Calculated properties

When S substituting for Cl in a sheet of Li2HfCl6 (1 in 24) is calculated with HSE06, the calculated widest DOS gap near the Fermi level EF is 2.550 eV, the calculated ε(lowest unoccupied) − ε(highest occupied) is 1.844 eV, the total spin magnetic moment of the cell is 1 μ_B and the max. atomic spin moment ms is 0.665 μ_B. When a Fe substitutional on In (Fe_In) in wolframite-type indium orthovanadate (1 of 4 replaced) is calculated with LDA, the calculated widest DOS gap near the Fermi level EF is 0.599 eV and the calculated ε(lowest unoccupied) − ε(highest occupied) is 0.599 eV. When a B substitutional on Ga (B_Ga) (next to 3 P and 1 Sb) in Ga2Al2P3Sb (space group No. 6) (1 of 8 replaced) is calculated with GW (G0W0 from r2SCAN), the calculated widest DOS gap near the Fermi level EF is 0.936 eV and the calculated ε(lowest unoccupied) − ε(highest occupied) is 0.936 eV. We ran PBEsol on Te substituting for S (site 2 of 3) in La3CuSiS7 (space group P63) (1 in 14) and found that its calculated widest DOS gap near the Fermi level EF is 1.540 eV and its calculated ε(lowest unoccupied) − ε(highest occupied) is 1.540 eV. When a S substitutional on Br (S_Br) (3-fold site) in KBr2Cl (space group No. 8) (1 of 16 replaced) is calculated with DD-r2SCANH (remark: doubtful), the calculated widest DOS gap near the Fermi level EF is 3.438 eV. When the magnesium zinc tungsten oxide MgZn3W4O16 (space group No. 3) is calculated with PBEsol, the calculated widest DOS gap near the Fermi level EF is 2.978 eV and the calculated ε(lowest unoccupied) − ε(highest occupied) is 2.978 eV. When barium aluminum tantalate (space group No. 225) is calculated with DSH, the calculated widest DOS gap near the Fermi level EF is 6.405 eV and the calculated ε(lowest unoccupied) − ε(highest occupied) is 6.405 eV. We ran r2SCAN+rVV10 on Sc2BiSbTe6 (space group P1) and found that its calculated widest DOS gap near the Fermi level EF is 0.789 eV and its calculated ε(lowest unoccupied) − ε(highest occupied) is 0.789 eV. We ran DSH on an Ag substitutional on Zn (Ag_Zn) in orthorhombic zinc silicon nitride (space group No. 33) (1 of 8 replaced) and found that its calculated widest DOS gap near the Fermi level EF is 2.732 eV, its total spin magnetic moment of the cell is 1 μ_B and its max. atomic spin moment ms is 0.305 μ_B. When a Zn substitutional on Au (Zn_Au) in cesium gold iodide Cs3Au2I (space group No. 123) (12.5% Zn doping) is calculated with DD-RSH-CAM (remark: doubtful: a missing or small moment may come from starting with too little spin, or none), the calculated widest DOS gap near the Fermi level EF is 1.441 eV, the total spin magnetic moment of the cell is 0.000 μ_B and the max. atomic spin moment ms is 0.000 μ_B. When B substituting for Zn (site 1 of 2) in beta-ZnP2 (space group P21/c) (1 in 8) is calculated with HSE12 (remark: doubtful: the k-mesh, or the interpolation on it, may be too coarse), the calculated widest DOS gap near the Fermi level EF is 0.851 eV, the total spin magnetic moment of the cell is 0.500 μ_B and the max. atomic spin moment ms is 0.051 μ_B. In the lab, undoped ZnP2 (beta, monoclinic, P21/c) shows a band gap of 1.6 eV (exciton optical spectroscopy). We ran HSE06 on Cu2CdSnSTe3 (space group No. 8) (remark: doubtful) and found that its calculated widest DOS gap near the Fermi level EF is 0.769 eV. We ran optB88-vdW on a Zn substitutional on Ga (Zn_Ga) in barium strontium gallium oxide BaSrGa4O8 (space group No. 44) (1 of 8 replaced) and found that its calculated widest DOS gap near the Fermi level EF is 2.959 eV and its calculated ε(lowest unoccupied) − ε(highest occupied) is 0.107 eV. We ran DSH on a Rh substitutional on Si (Rh_Si) in orthorhombic beryllium silicon nitride (space group No. 33) (1 of 8 replaced) (remark: doubtful) and found that its calculated widest DOS gap near the Fermi level EF is 2.971 eV. When a neutral Mg antisite on the Al site (Mg_Al) in magnesium lutetium aluminum oxide MgLuAlO4 (space group No. 160) (calculated in a cell of 28 atoms) is calculated with WC, the calculated widest DOS gap near the Fermi level EF is 3.868 eV and the calculated ε(lowest unoccupied) − ε(highest occupied) is 0.000 eV. When a S substitutional on O (S_O) (site 3 of 3) in calcium lanthanum zirconium oxide CaLa2ZrO6 (space group No. 14) (1 of 24 replaced) is calculated with r2SCAN, the calculated widest DOS gap near the Fermi level EF is 4.472 eV and the calculated ε(lowest unoccupied) − ε(highest occupied) is 4.472 eV. When La3AgO6 (space group P2/m) is calculated with LDA, the calculated widest DOS gap near the Fermi level EF is 1.708 eV and the calculated ε(lowest unoccupied) − ε(highest occupied) is 1.254 eV. When a Ca substitutional on Na (Ca_Na) (site 1 of 2) in sodium indium rhodium oxide Na2InRhO4 (space group No. 10) (1 of 8 replaced) is calculated with PBEsol (remark: doubtful), the calculated widest DOS gap near the Fermi level EF is 0.905 eV. When a neutral missing Se atom (v_Se) (site 2 of 7) in magnesium zinc selenide MgZn6Se7 (space group No. 160) (calculated in a cell of 42 atoms) is calculated with PBEsol+D3, the calculated widest DOS gap near the Fermi level EF is 1.399 eV and the calculated ε(lowest unoccupied) − ε(highest occupied) is 1.399 eV. When neutral Cu in an interstitial position (Cu_i) in lithium tetrahydridoborate phase III (calculated in a cell of 48 atoms) is calculated with DD-PBE0 (remark: doubtful), the calculated widest DOS gap near the Fermi level EF is 3.605 eV and the total spin magnetic moment of the cell is 1 μ_B. When a neutral missing Y atom (v_Y) (site 1 of 3) in lanthanum yttrium oxide LaY3O6 (space group No. 146) (calculated in a cell of 30 atoms) is calculated with r2SCAN, the calculated widest DOS gap near the Fermi level EF is 4.161 eV and the calculated ε(lowest unoccupied) − ε(highest occupied) is 0.068 eV. We ran r2SCAN on a neutral missing Cs atom (v_Cs) (next to 6 F) in Cs4HF3 (space group No. 221) (calculated in a cell of 32 atoms) (remark: doubtful) and found that its calculated widest DOS gap near the Fermi level EF is 3.727 eV. When Cd substituting for In (next to 1 In and 3 Se) in In2GaSe3 (space group C2/m) (1 in 12) is calculated with PBEsol+D3(BJ), the calculated widest DOS gap near the Fermi level EF is 0.827 eV and the calculated ε(lowest unoccupied) − ε(highest occupied) is 0.000 eV. When a neutral missing Cr atom (v_Cr) in sodium chromate(VI) (space group No. 121) (calculated in a cell of 28 atoms) is calculated with DD-RSH-CAM, the calculated widest DOS gap near the Fermi level EF is 5.627 eV, the calculated ε(lowest unoccupied) − ε(highest occupied) is 5.627 eV, the total spin magnetic moment of the cell is 6 μ_B and the max. atomic spin moment ms is 1.341 μ_B. We ran LAK on a Cs substitutional on K (Cs_K) (next to 6 Br) in K5HBr4 (space group No. 139) (1 of 15 replaced) and found that its calculated widest DOS gap near the Fermi level EF is 3.556 eV and its calculated ε(lowest unoccupied) − ε(highest occupied) is 3.556 eV. We ran HSE06 on an In substitutional on Cd (In_Cd) (next to 1 S and 3 Se) in Mg2Cd2S3Se (space group No. 156) (1 of 8 replaced) and found that its calculated widest DOS gap near the Fermi level EF is 1.750 eV and its calculated ε(lowest unoccupied) − ε(highest occupied) is 0.000 eV. When CuBC4N4 (space group P-43m) is calculated with DD-RSH-CAM, the calculated widest DOS gap near the Fermi level EF is 7.312 eV and the calculated ε(lowest unoccupied) − ε(highest occupied) is 7.312 eV. When orthorhombic calcium zirconium trioxide (space group No. 62) is calculated with HSE06, the calculated widest DOS gap near the Fermi level EF is 5.673 eV and the calculated ε(lowest unoccupied) − ε(highest occupied) is 5.673 eV. When a neutral native Ba interstitial (Ba_i) in barium tin sulfide Ba5SnS6 (space group No. 12) (calculated in a cell of 36 atoms) is calculated with DD-RSH-CAM, the calculated widest DOS gap near the Fermi level EF is 1.719 eV and the calculated ε(lowest unoccupied) − ε(highest occupied) is 1.719 eV. We ran HISS on a neutral missing As atom (v_As) in KAs4O6Br (space group No. 191) (calculated in a cell of 36 atoms) and found that its calculated widest DOS gap near the Fermi level EF is 3.191 eV and its max. atomic spin moment ms is 0.358 μ_B. When a vanadium substitutional on As (3-fold site) in diarsenic triselenide (space group No. 12) (1 of 12 replaced) is calculated with HSE06, the calculated widest DOS gap near the Fermi level EF is 1.010 eV, the calculated ε(lowest unoccupied) − ε(highest occupied) is 1.010 eV, the total spin magnetic moment of the cell is 2 μ_B and the max. atomic spin moment ms is 1.935 μ_B. As measured, undoped As2Se3 (amorphous) has an optical gap of 1.76 eV (Tauc plot). When Ir substituting for Bi in rhombohedral BiAlO3 (space group R3c) (1 in 8) is calculated with r2SCAN+rVV10, the calculated widest DOS gap near the Fermi level EF is 2.423 eV and the calculated ε(lowest unoccupied) − ε(highest occupied) is 2.423 eV.